First-principles data

crystal	symmetry	system	functional	remark	result	measured
monoclinic MgHg$_{3}$Se$_{4}$	No. 7	+2% strain along [001], no Poisson relaxation	HSE06	-	calculated smallest direct gap 0.544 eV	-
triclinic C$_{22}$H$_{15}$Cl$_{2}$O$_{6}$P	No. 1	-	DD-RSH-CAM	-	calculated smallest direct gap 6.229 eV	-
trigonal SrPbMgH$_{6}$	No. 156	-	SCAN0	-	calculated smallest direct gap 3.950 eV; median energy of the optical transitions 6.250 eV	-
CsMg4SbAs2	P4/mmm	+1% biaxial strain in the (100) plane	rSCAN	-	calculated smallest direct gap 1.374 eV	-
monoclinic Sc$_{6}$S$_{2}$Se$_{2}$Te$_{5}$	No. 12	at 1.5 gigapascals	r2SCAN+D3(BJ)	-	calculated smallest direct gap 0.881 eV	-
triclinic Si$_{20}$H$_{46}$N$_{2}$O$_{2}$Zn$_{2}$	No. 2	-	DD-PBE0	-	calculated smallest direct gap 5.474 eV	-
triclinic C$_{8}$H$_{5}$ClN$_{4}$	No. 2	+1% biaxial (001) strain at constant perpendicular cell length	r²SCAN	doubtful: a control may not isolate what it is meant to, or may not be quite as described	calculated smallest direct gap 3.046 eV	-
cubic Na$_{3}$CaYSe$_{4}$	No. 215	-	GW (G₀W₀@PBEsol)	-	calculated smallest direct gap 4.100 eV	-
ilmenite CdTiO$_{3}$	No. 148	at 6 gigapascals	r²SCAN	-	calculated smallest direct gap 3.656 eV	CdTiO3 (R-3): band gap = 4.03 eV (film, 174.85 nm, UV-Vis transmission)
orthorhombic PbTaNO$_{2}$	No. 74	-	revM06	-	calculated smallest direct gap 3.559 eV	-
triclinic C$_{23}$H$_{12}$F$_{3}$NO$_{6}$Se$_{4}$	No. 2	-	HSE06+D3(BJ)	-	calculated smallest direct gap 1.870 eV; hole mass (harmonic mean over directions) 3.061 m_e	-
triclinic C$_{16}$H$_{22}$Br$_{6}$F$_{2}$P$_{2}$Sn	No. 2	-	HSE06+D3(BJ)	-	calculated smallest direct gap 2.573 eV; hole mass (harmonic mean over directions) 3.324 m_e	-